First-principles data

AlYGe (Cmcm, orthorhombic) by rSCAN (remark: doubtful: it includes the strain energy of another functional's geometry) → formation energy from the elements -0.7 eV atom⁻¹
Ti2SeS (P21/c, monoclinic), 2/2 SL by DFT (PBEsol) (remark: doubtful: the average over energy may be far from the value at the Fermi level itself, and can even change the other way) → electronic DOS in a window of about ±0.4 eV centered on the Fermi energy 0.641 states/eV per atom
CuI, two-dimensional (2D) nanosheet, bilayer, one layer rotated by 180°, I at the hollow site by revPBE+D3(BJ) → E_vac − E_VBM 4.6 eV
VTiGe2 (Immm, orthorhombic) by DFT (PBE) (remark: doubtful: it includes the strain energy of another functional's geometry) → formation energy from the elements -0.3 eV atom⁻¹
Bi2LiNaTe4 (I-4m2, tetragonal), 1/1 SL by AM05 (remark: doubtful: the gap is so narrow that the bands may be inverted) → orientationally averaged effective hole mass (harmonic average) 0.553 m_0
PdFeCoNi (Pmmm) by DFT (PBEsol) → magnetization M 1.4 μ_B/atom; vs experiment: Fe0.25Co0.25Ni0.25Pd0.25 (alloy, Fm-3m): saturation moment per atom 1.458 μB (50 K, isothermal magnetization curve)
PdCs2C2 (P-3m1, trigonal) by r2SCAN meta-GGA (remark: doubtful) → orientationally averaged effective hole mass (harmonic average) 0.613 m_0
BiPd2Co2SbAs2 (Pmm2, orthorhombic), 2/2 SL by r2SCAN meta-GGA → formation energy from the elements -0.1 eV atom⁻¹
Fe2TeSeS2 (Pm, monoclinic), 2/2 SL by DFT (PBE) (remark: doubtful: it includes the strain energy of another functional's geometry) → formation energy from the elements -0.3 eV atom⁻¹
CdCl2, sheet, two layers, turned 180°, Cl over a deeper Cl by r2SCAN+rVV10 → E_vac − E_VBM 8.4 eV
AgGaSeS (I212121), 1 + 1 superlattice by DFT (PBEsol) → average distance from Se to its 4 nearest neighbors 2.518 Å
SnZrS3Te (P1, triclinic), 1/1 SL by DFT (PBEsol) → atomic volume 30 Å^3/atom
Bi2SeTe2, sheet, two layers, parallel, Te over Se by HSE06@PBE → calculated E_g^dir 1.151 eV
SnS2, sheet, two layers, parallel, S over S by r2SCAN meta-GGA → E_vac − E_VBM 7.1 eV
Nb4CN2 (I-4m2, tetragonal) by DFT (PBEsol) → formation energy from the elements -1.0 eV atom⁻¹
Zn4TeSeS2 (P-4m2, tetragonal), 3/3 SL by DFT (PBE) → density ρ 4.761 g/cm^3, mean distance to the closest neighbouring atom 2.436 Å, a 4.042 Å, unit-cell edge length c 34.08 Å, average distance from Se to its 4 nearest neighbors 2.478 Å, average distance from Te to its 4 nearest neighbors 2.615 Å
InScO3 (P-3m1, trigonal), 2/2 SL by DFT (PBEsol) (remark: doubtful) → orientationally averaged effective hole mass (harmonic average) 1.898 m_0
GaInSe2, two-dimensional (2D) nanosheet, bilayer, one layer rotated by 180°, Se at the hollow site by r2SCAN+rVV10 → calculated E_g^dir 1.443 eV
CoPdNi2Ge2Si2 (Pm), 2 + 2 superlattice by DFT (PBEsol) → average distance from Pd to its 10 nearest neighbors 2.618 Å, average distance from Co to its 10 nearest neighbors 2.520 Å
GaBIn2P4 (P-4m2), 2 + 2 superlattice by PET-MAD-S 1.6 (machine-learned potential) → formation energy from the elements -0.2 eV atom⁻¹
InTe, sheet, two layers, turned 180°, Te over a hollow by r2SCAN+rVV10 → electron affinity 3.9 eV
WO2, two-dimensional (2D) nanosheet, double layer, interlayer rotation 180°, O–O eclipsed across the interface by DFT (PBE) → electron affinity 5.1 eV
ZnMgO2 (P3m1, trigonal), 1/1 SL by GW (G0W0 from PBE) → calculated band gap E_g 3.3 eV; vs experiment: Mg0.5Zn0.5O (alloy): band gap 4.5 eV (film)
In6PNAs4 (Pmm2, orthorhombic), 1/1 SL by SevenNet-l3i5 (machine-learned potential) → atomic volume 26 Å^3/atom
Zr3Hf3C2N2 (Pm, monoclinic), 1/1 SL by DFT-LDA → average distance from Zr to its 3 nearest neighbors 2.255 Å, average distance from Hf to its 3 nearest neighbors 2.237 Å
WS2, two-dimensional (2D) nanosheet, bilayer, one layer rotated by 180°, S directly above W by PBE+D3(BJ) → electron affinity 3.9 eV
VCr (Pm-3m), 1 + 1 superlattice by SCAN → atomic volume 12 Å^3/atom
CdZnMg2Te4 (P-4m2, tetragonal), 3/3 SL by PET-MAD-S 1.6+D3(BJ) (machine-learned potential) → atomic volume 32 Å^3/atom
Hg2MgZnSe2Te2 (Pmm2), 2 + 2 superlattice by PBE+D3(BJ) (remark: doubtful: it includes the strain energy of another functional's geometry) → formation energy from the elements -0.4 eV atom⁻¹
Hf4CN (I-4m2, tetragonal) by DFT (PBEsol) → density ρ 13.08 g/cm^3, mean distance to the closest neighbouring atom 2.218 Å, a 4.473 Å, unit-cell edge length c 9.389 Å, average distance from Hf to its 3 nearest neighbors 2.233 Å
Sr2Ba2TeSe3 (P4/mmm, tetragonal), 1/1 SL by DFT (PBE) → orientationally averaged effective hole mass (harmonic average) 0.423 m_0
In3GaAl2As6 (P-4m2) by MACE-MPA-0 (machine-learned potential) → Debye temperature from elastic wave velocities 258.1 K